Within TASK, Pb2CdS2Se in P-3m1 (at 1 GPa) is found to have a theoretical E$_{g}$^dir of 1.787 eV.

HgP$_{2}$ in Pna2$_{1}$ ([001] axis strained uniaxially by -0.75%) was studied in r2SCAN, where its unit cell dimension a equals 9.888 Å, its lattice parameter b equals 5.459 Å, its lattice parameter c equals 5.113 Å, its volumetric mass density equals 6.318 g cm⁻³, its mean nearest-neighbour (NN) spacing equals 2.285 Å and its shortest P–neighbor distance in the first coordination shell equals 2.175 Å.

Al$_{2}$Cu$_{2}$Pd$_{2}$TiZr in P$\bar{4}$m2 was studied in PBEsol, where its formation energy per atom equals -0.59 eV atom⁻¹.

IrAgIn2 in Pmmm was studied in PBEsol, where its mean density of states in a window of roughly ±0.2 eV centred on E$_{F}$ equals 0.342 states/eV per atom, its average v$_{F}$ equals 7.769 10⁵ m/s, its arithmetic mean of the Voigt and Reuss shear moduli equals 29.46 GPa, its Hill-averaged Young's modulus equals 81.93 GPa, its intraband plasma frequency ω$_{p}$ (isotropic average) equals 5.818 eV and its ρ × λ (directional average) equals 12.37 10⁻¹⁶ Ω m².

Within PBEsol, STi$_{2}$ in P6$_{3}$/mmc is found to have a formation energy per atom of -1.07 eV atom⁻¹.

GaAlS2Se in Cm (-1.2% uniaxial strain along [010]) was studied in r2SCAN, where its strain energy equals 1.129 meV atom⁻¹ and its σ$_{uniaxial}$ (tensile > 0) equals -1.257 GPa.

Within r²SCAN+rVV10, CoFeNi$_{3}$ in Cm is found to have a mean atomic volume of 10.7 A^3/atom.

Within r2SCAN, cotunnite-type CdF$_{2}$ is found to have an average high-frequency dielectric constant of 2.849 and a mean long-wavelength refractive index of 1.688. In experiments on CdF2 (Fm-3m), the electronic permittivity is 2.4 and the refractive index is 1.57 (single crystal, at 1064 nm).

Within SOGGA, AuCTi$_{2}$ in R$\bar{3}$m is found to have a mean density of states in a window of roughly ±0.2 eV centred on E$_{F}$ of 0.816 states/eV per atom and an average v$_{F}$ of 2.556 10⁵ m/s.

Within r2SCAN, WRuIrRh in Pmmm (on the lattice of WRuIrCo) is found to have an intrinsic resistivity at 300 K of 7.0 uOhm cm.

Within SevenNet-l3i5 (machine-learned potential), BaBi$_{2}$O$_{6}$Pd in R3 is found to have a compression modulus of 65 GPa.

CaGa$_{4}$O$_{10}$Pb$_{3}$ in P1 was studied in r2SCAN, where its compression modulus equals 115 GPa.